{"compound": "HoAu4", "space_group": "I4/m, no. 87", "method": "GGA-PBE", "atomic volume [Å^3/atom]": 19.4, "experiment": "volume 18.48 Å³/atom (diffraction)"}
{"compound": "chalcostibite CuSbS2", "method": "HSE", "calculated energy band gap [eV]": 1.62, "experiment": "band gap 1.5 eV (direct, p-type)"}